- rock-salt AlAs: LDA mean atomic volume 17.8 Å³ per atom [measured: AlAs (F-43m): volume = 22.67 Å³/atom (diffraction)]
- tetragonal HoOs2Sn2 (space group I4/mmm), at 1 GPa: PBEsol mean atomic volume 20.9 Å³ per atom
- cubic WNi2Al (space group Fm-3m), at 16 GPa: r2SCAN mean atomic volume 11.9 Å³ per atom
- monoclinic MgV2O6 (space group C2/m), uniaxially strained by -0.8% along [100]: PBEsol mean atomic volume 13.1 Å³ per atom [measured: unstrained MgV2O6 (C2/m): volume = 11.28 Å³/atom (diffraction)]
- Ti3NiSi4 (space group Pm): AM05 mean atomic volume 13.6 Å³ per atom
- cubic ordered Sn0.5Ge0.5 (space group Fm-3m): r2SCAN+rVV10 mean atomic volume 23.4 Å³ per atom
- tetragonal Mn2SeO6 (space group P4_2/mnm): PBE+U mean atomic volume 10.7 Å³ per atom
- rhombohedral ordered Ta1.5Nb1.5Ge (space group R32): PBE mean atomic volume 17.3 Å³ per atom